r²SCAN+rVV10 run on Mo2CrS2Se4 in P3m1, #156, As_Se center (site 2 of 4), 1 out of 16 finished: lattice constant a = 3.293 Å, lattice constant c = 19.32 Å, mean distance from the doped site to its 3 nearest neighbours = 2.513 Å
r²SCAN run on CsKIn2I4 in P2/m, #10 finished: lattice constant a = 8.859 Å, lattice constant b = 5.108 Å, lattice constant c = 8.899 Å
r²SCAN run on IrP2 in P21/c finished: lattice constant a = 5.770 Å, lattice constant b = 5.806 Å, lattice constant c = 5.870 Å, density = 9.216 g/cm³, mean distance to the nearest neighbour = 2.258 Å, β of the conventional cell = 111.3 ° [experiment: a = 5.74, b = 5.79, c = 5.85 Å (powder, on the paper's own axes), density 9.32 g/cm³ (300 K)]
r²SCAN run on Tl6SBr4 in P4/mnc, Pb substituting for Tl (site 1 of 2), 1 in 24 finished: lattice constant a = 8.739 Å, lattice constant c = 9.524 Å, mean distance from the doped site to its nearest neighbour = 2.674 Å, change in volume per atom = -0.747 %
r²SCAN run on Cu2HgSnS2Se2 in C2, #5, Br_S center, 1 out of 8 finished: lattice constant a = 12.79 Å, lattice constant b = 5.731 Å, lattice constant c = 5.754 Å, mean distance from the doped site to its 4 nearest neighbours = 2.769 Å, change in volume per atom = 2.181 %
r²SCAN run on InSnSb in P63mc, #186, Mg_In center, dopant: Mg, 12.5% finished: lattice constant a = 4.292 Å, lattice constant c = 11.14 Å, mean distance from the doped site to its 6 nearest neighbours = 3.081 Å, change in volume per atom = -1.004 %
GGA-PBEsol run on CrTi2ZrN4 in R3m, C substituting for N (next to 3 Cr and 3 Ti), 1 in 16 finished: lattice constant a = 3.048 Å, lattice constant c = 28.98 Å, mean distance from the doped site to its 6 nearest neighbours = 2.073 Å, change in volume per atom = 0.412 %
r²SCAN run on CaPt2In in P63/mmc finished: lattice constant a = 4.566 Å, lattice constant c = 9.003 Å
r²SCAN run on Ag4InBi in F-43m, #216, Pb_In center, 1 out of 4 finished: lattice constant a = 7.972 Å, mean distance from the doped site to its 16 nearest neighbours = 3.363 Å, change in volume per atom = 0.610 %
r²SCAN run on Al4NP2As in Pmm2 finished: lattice constant a = 3.726 Å, lattice constant b = 3.729 Å, lattice constant c = 10.28 Å
GGA-PBEsol run on BaMgBi2 in P4/nmm, #129 finished: lattice constant a = 4.658 Å, lattice constant c = 12.24 Å, density = 7.250 g/cm³, mean distance to the nearest neighbour = 3.211 Å, shortest distance between two atoms = 2.967 Å
r²SCAN run on Sr6S5Se in C2/m, #12, Lu_Sr center (site 1 of 2), 1 out of 24 finished: lattice constant a = 7.403 Å, lattice constant b = 12.83 Å, lattice constant c = 7.407 Å, mean distance from the doped site to its 6 nearest neighbours = 2.810 Å, change in volume per atom = -1.749 %
r²SCAN run on Ag2GeSSe2 in Cmc21 finished: lattice constant a = 12.29 Å, lattice constant b = 7.232 Å, lattice constant c = 6.595 Å
r²SCAN+rVV10 run on NbWMo2Se8 in Cm, #8 finished: lattice constant a = 26.57 Å, lattice constant b = 3.348 Å, lattice constant c = 5.797 Å
r²SCAN run on SrPd2Bi in R-3m, #166 finished: lattice constant a = 4.743 Å, lattice constant c = 15.38 Å
r²SCAN run on Ru3Rh2CoAl6 in C2/m, #12, Pt_Ru center (site 1 of 2), 1 out of 6 finished: lattice constant a = 7.248 Å, lattice constant b = 12.56 Å, lattice constant c = 4.186 Å, mean distance from the doped site to its 8 nearest neighbours = 2.617 Å, change in volume per atom = 0.443 %